Compound, Space group, Method, Remark, Resistivity at 300 K [μΩ cm], experiment
orthorhombic Al3 Nb1 Ru4, Pmmm, DFT-PBEsol, -, 13, -
LaGaZn, C2/m, DFT-PBEsol, -, 56, -
NbAuAl, P63/mmc, DFT-PBEsol, -, 55, -
cubic In1 Ru2 Zr1, Fm-3m, DFT-r2SCAN, -, 28, -
FeB-type zirconium monogermanide, -, DFT-PBEsol, -, 24, resistivity 61.8 μΩ cm (298 K)
tetragonal K1 Ni2 Se2, I4/mmm, DFT-PBEsol, doubtful, 107, "resistivity 350 μΩ cm (polycrystal, 295 K)"
BaLaCu2Zn2, P-3m1, DFT-PBEsol, -, 29, -
tetragonal Rh1 Y1 Zr2, P4mm, DFT-r2SCAN, -, 96, -